When La3ZrO (lanthanum zirconium oxide) [Pm-3m] is calculated with anisotropic Eliashberg theory in r2SCAN, the Tc (anisotropic Eliashberg, r2SCAN, any SOC correction included) is 2.9 K.

We ran r2SCAN on K2Sn(BO3)2 [R-3m] and found that its volume is 12.5 Å^3/atom.

We ran r2SCAN on a (10-1) slab of YAl3N4 (yttrium aluminum nitride) [Cm] and found that its E_surf is 1.43 J m-2.

When a (101) slab of AgHg2AlSe4 (silver mercury aluminum selenide) [I-4] is calculated with r2SCAN (remark: may be polar), the E_surf is 0.31 J m-2.

When a (111) slab of spinel ZnAl2Se4 is calculated with r2SCAN, the E_surf is 0.39 J m-2.

When Fe7Ge5O18 [P1] is calculated with r2SCAN+U+rVV10, for one domain at 0 K, the absolute value of the piezoelectric charge constant d33 along the c axis is 1.0 pC/N.

We ran r2SCAN+U on NiMn2Ti3(PO4)6 [R3] and found that its density is 3.30 g/cm³ and its ΔE vs. competing phases is 12 meV per atom.

When CaFe2O4-type SrIn2O4 is calculated with r2SCAN, the max. principal κL (300 K, BTE, r2SCAN) is 10.53 W m-1 K-1.

When InGeTe3 [R-3] is calculated with HSE06, the computed bandgap energy is 1.17 eV.

We ran PBEsol on Sc3Au4Ga7 [C2/m] and found that its min ω_opt(Γ) is 40 cm-1, its highest Γ-point phonon frequency without LO–TO splitting is 238 cm-1 and its frequency ω for in-phase motion of scandium and its periodic copies is 154.4 cm-1.

We ran an optimally tuned hybrid with spin-orbit coupling on Ruddlesden-Popper Sr2TiO4 and found that its computed bandgap energy is 4.04 eV. When it is measured, the band gap is 3.25 eV (powder, photoelectrochemical photocurrent spectrum).

When LiGe3SbTe5 [R3m] (temperature: 600, doping: 19) is calculated with scattering in proportion to the density of states in r2SCAN with spin-orbit coupling, the Seebeck coefficient α at 600 K for 10¹⁹ cm⁻³ electron doping with relaxation time τ ∝ 1/DOS is -180 uV/K and the S (p = 10¹⁹ cm⁻³, T = 600 K, 1/τ ∝ DOS) is 192 uV/K.